DFT results

CHGNet 0.3.0 (machine-learned potential) predicts that orthorhombic lead hafnate [Pbam] ([010] axis strained uniaxially by -1%) has a volume of 14.3 Å³ per atom. In experiments on unstrained PbHfO3 (Pbam), the volume is 14.12 Å³/atom (diffraction).

WC predicts that Ag$_4$AsF [R$\bar{3}$m] (at p = 10 GPa) has a density of states within about 0.2 eV of the Fermi level of 0.166 states/eV per atom.

DFT-PBEsol predicts that TaNbW2 [C2/m] (C2/m order with 67% unlike pairs) has a density of states within about 0.4 eV of the Fermi level of 0.662 states/eV per atom and an energy relative to the P2/m order of -3.408 meV/atom.

B3LYP gives rhombohedral KNbO3 [R3m] a calculated smallest direct gap of 5.064 eV.